DFT results

Formula & Symmetry & measured & Theory & Remark & Result \\
\hline
Ruddlesden-Popper dicalcium manganate & I4$_1$/acd & ordered moment = 2.6 μB (for Mn, 1.5 K, neutron powder diffraction) & r2SCAN+U & - & maximum local magnetic moment 2.50 μ_B; J$_s$ 0.00 T; energy advantage of parallel spin alignment over the best alternative arrangement -34 meV per magnetic atom \\
Sr$_2$CrO$_4$ & Immm & - & r2SCAN+U & - & maximum local magnetic moment 1.65 μ_B; J$_s$ 0.00 T; energy advantage of parallel spin alignment over the best alternative arrangement -59 meV per magnetic atom \\
FeCd$_{11}$As$_{24}$ & C222 & - & r2SCAN+rVV10 & - & maximum local magnetic moment 3.37 μ_B; J$_s$ 0.00 T; energy advantage of parallel spin alignment over the best alternative arrangement -19 meV per magnetic atom \\
Ag$_3$ZnF$_6$ & P2$_1$/c & - & r2SCAN+rVV10 & - & maximum local magnetic moment 0.50 μ_B; J$_s$ 0.00 T; energy advantage of parallel spin alignment over the best alternative arrangement -3 meV per magnetic atom \\
CaCeReH6 & F-43m & - & DFT (r2SCAN) & the magnetic order is undecided & maximum local magnetic moment 0.96 μ_B; J$_s$ 0.12 T; energy advantage of parallel spin alignment over the best alternative arrangement 1 meV per magnetic atom \\
β-chromic phosphate & - & ordered moment = 2.55 μB (for Cr, 5 K, powder neutron diffraction) & r2SCAN+U & - & maximum local magnetic moment 2.41 μ_B; J$_s$ 0.00 T; energy advantage of parallel spin alignment over the best alternative arrangement -8 meV per magnetic atom \\
FeCo$_6$ & I4/mmm & - & DFT (r2SCAN) & - & maximum local magnetic moment 3.00 μ_B; J$_s$ 2.15 T; abs((N_↑ − N_↓)/(N_↑ + N_↓)) at E$_F$ 68 %; energy advantage of parallel spin alignment over the best alternative arrangement 78 meV per magnetic atom \\
MnPtAl & P6$_3$/mmc & - & DFT (r2SCAN) & - & maximum local magnetic moment 3.96 μ_B; J$_s$ 1.05 T; abs((N_↑ − N_↓)/(N_↑ + N_↓)) at E$_F$ 1 %; energy advantage of parallel spin alignment over the best alternative arrangement 5 meV per magnetic atom \\
NaGdCu6O8 & Pm-3 & - & r2SCAN+U & - & maximum local magnetic moment 6.87 μ_B; J$_s$ 0.00 T; energy advantage of parallel spin alignment over the best alternative arrangement -63 meV per magnetic atom \\
Fe$_2$Pd & Fd$\bar{3}$m & - & DFT (r2SCAN) & - & maximum local magnetic moment 2.91 μ_B; J$_s$ 1.77 T; abs((N_↑ − N_↓)/(N_↑ + N_↓)) at E$_F$ 53 %; energy advantage of parallel spin alignment over the best alternative arrangement 184 meV per magnetic atom \\
Ca$_8$CrNb$_7$O$_{24}$(O$_2$)$_4$ & P1 & - & DFT (r2SCAN) & the magnetic order is undecided & maximum local magnetic moment 0.85 μ_B; J$_s$ 0.02 T; energy advantage of parallel spin alignment over the best alternative arrangement 0.0 meV per magnetic atom \\
CeNiZn & P-62m & - & DFT (r2SCAN) & - & maximum local magnetic moment 0.37 μ_B; J$_s$ 0.09 T; abs((N_↑ − N_↓)/(N_↑ + N_↓)) at E$_F$ 20 %; energy advantage of parallel spin alignment over the best alternative arrangement 4 meV per magnetic atom \\
yttrium monochloride & R$\bar{3}$m & - & r2SCAN+rVV10 & the magnetic order is undecided & maximum local magnetic moment 0.27 μ_B; J$_s$ 0.18 T; abs((N_↑ − N_↓)/(N_↑ + N_↓)) at E$_F$ 80 %; energy advantage of parallel spin alignment over the best alternative arrangement 1 meV per magnetic atom \\
TaCo$_2$B$_2$ & C2/m & - & DFT (r2SCAN) & the magnetic order is undecided & maximum local magnetic moment 0.89 μ_B; J$_s$ 0.40 T; abs((N_↑ − N_↓)/(N_↑ + N_↓)) at E$_F$ 24 %; energy advantage of parallel spin alignment over the best alternative arrangement 0.0 meV per magnetic atom \\
AuHf$_8$Ti$_{15}$O$_{48}$ & Cm & - & DFT (r2SCAN) & the magnetic order is undecided & maximum local magnetic moment 0.32 μ_B; J$_s$ 0.01 T; energy advantage of parallel spin alignment over the best alternative arrangement 0.0 meV per magnetic atom \\
TaNi$_2$Ru & Cmcm & - & DFT (r2SCAN) & - & maximum local magnetic moment 0.33 μ_B; J$_s$ 0.17 T; abs((N_↑ − N_↓)/(N_↑ + N_↓)) at E$_F$ 46 %; energy advantage of parallel spin alignment over the best alternative arrangement 4 meV per magnetic atom \\